Computed values

La₂LuScO₆ (11-20) surface (space group P3m1, trigonal), 5.6 Å thick layer by DFT-PBEsol → calculated band gap 2.64 eV
YbScBi₄O₈I₂ (space group I4/mmm, tetragonal) by DFT-HSE06 (remark: 4f levels left out) → calculated band gap 0.00 eV
BaScAu (100) surface (space group P4/nmm, tetragonal), 14.5 Å thick layer by DFT-r2SCAN → calculated band gap 0.00 eV
ZrTiNb₂N₄ (11-20) surface (space group P3m1, trigonal), 7.5 Å thick layer by DFT-HSE06 → calculated band gap 0.00 eV
Co₂AlSi (110) surface (space group P4/mmm, tetragonal), 3.8 Å thick layer by DFT-PBEsol → calculated band gap 0.00 eV
ZrPd₄Zn₅ (110) surface (space group P4/mmm, tetragonal), 6.5 Å thick layer by r2SCAN+SOC → calculated band gap 0.00 eV
Hf₅RuRh₄, film, in (110) orientation,, approximately 9 Å thick, with Co on the outermost Rh sites by DFT-HSE06 → calculated band gap 0.00 eV
CoPS (010) surface (space group P2₁/c, monoclinic), 13.4 Å thick layer by DFT-HSE06 → calculated band gap 0.88 eV [lab value: bulk CoPS (pyrite-type derivative, tetragonal): band gap 0.4 eV (298 K)]
Y₂ZrIr₃ (10-10) surface (space group P6₃/mmc, hexagonal), 14.6 Å thick layer by HSEsol → calculated band gap 0.00 eV
RbNaPtC₆N₆ (space group P312, trigonal) by DFT-r2SCAN → calculated band gap 5.88 eV
FeAl (space group Imma, orthorhombic) by DFT-PBEsol → calculated band gap 0.00 eV [lab value: FeAl (Pm-3m): band gap 0 eV (metallic, no gap)]
ordered In₀.₂Al₀.₈P (space group I-4, tetragonal) by HISS → calculated band gap 2.67 eV
Ca₃Cu₂O₄Br₂ (space group I4/mmm, tetragonal), isolated sheet, 1-layer by HSE12s → calculated band gap 0.00 eV
Y₃Sn₇ (space group Cmmm, orthorhombic) by r2SCAN+SOC → calculated band gap 0.00 eV
Rb₂WClI₅ (space group I4mm, tetragonal) by DFT-HSE06 (remark: doubtful) → calculated band gap 0.41 eV
La2Rh2Zn (space group C2/c), (001) surface, 3.8 Å film by r2SCAN+D3(BJ) → calculated band gap 0.00 eV
ZrRuAl (10-10) surface (space group P-62m, hexagonal), 14.7 Å thick layer by DFT-HSE06 → calculated band gap 0.00 eV
BaNi₃ (11-20) surface (space group R-3m, rhombohedral), 4.1 Å thick layer by DFT-HSE06 → calculated band gap 0.00 eV
Hf6B3N2 (space group C2/m) by revTPSS → calculated band gap 0.00 eV
ordered W₀.₅Mo₀.₅Ru₃ (10-10) surface (space group P-3m1, trigonal), 9.4 Å thick layer by DFT-HSE06 → calculated band gap 0.00 eV
CoB (space group I41/amd), (110) surface, 5.2 Å film by DFT-HSE06 → calculated band gap 0.00 eV [lab value: bulk CoB (Pnma): band gap 0 eV (a metal, no gap)]
LiYbPb, film, in (11-20) orientation,, approximately 10 Å thick, with Ag on the outermost Li sites by HISS → calculated band gap 0.00 eV
Ir₂S₃ (010) surface (space group Pbcn, orthorhombic), 12.0 Å thick layer by DFT-HSE06 → calculated band gap 0.72 eV
Cu5GaAl2 (space group I4/mmm), (100) surface, 8.4 Å film by DFT-HSE06 → calculated band gap 0.00 eV
PtAuBi₂ (11-20) surface (space group R-3m, rhombohedral), 8.0 Å thick layer by DFT-r2SCAN → calculated band gap 0.00 eV
Al₂S₂Te (space group I4₁md, tetragonal) by DFT-r2SCAN → calculated band gap 3.11 eV
Sn₂HgS₃ (100) surface (space group I4/mmm, tetragonal), 3.9 Å thick layer by DFT-r2SCAN → calculated band gap 1.67 eV
suredaite (PbSnS₃) by optPBE-vdW → calculated band gap 0.88 eV [lab value: band gap 1.05 eV (orthorhombic)]
SrCdNi₆O₈ (space group Pm-3, cubic) by DFT-HSE06 (remark: doubtful) → calculated band gap 1.76 eV
KAsF₆ (001) surface (space group C2/m, monoclinic), 4.2 Å thick layer by DFT-HSE06 → calculated band gap 8.63 eV
CdSnSCl₂ (space group Cmcm, orthorhombic) by r2SCAN+rVV10 → calculated band gap 2.83 eV [lab value: CdSnSCl2 (orthorhombic): band gap 2.87 eV]
In₃Al₂P₂N₂As (space group Pm, monoclinic) by DFT-r2SCAN → calculated band gap 0.00 eV